Benchmark for ScN (Fm-3m)

Band gap. Calculations give 0.92 eV with dielectric-dependent hybrid r2SCAN, 0.31 eV with r2SCAN+rVV10 and 0.92 eV with HSE. Measurements give 0.9 eV and 1.2 eV (rock salt, ARPES).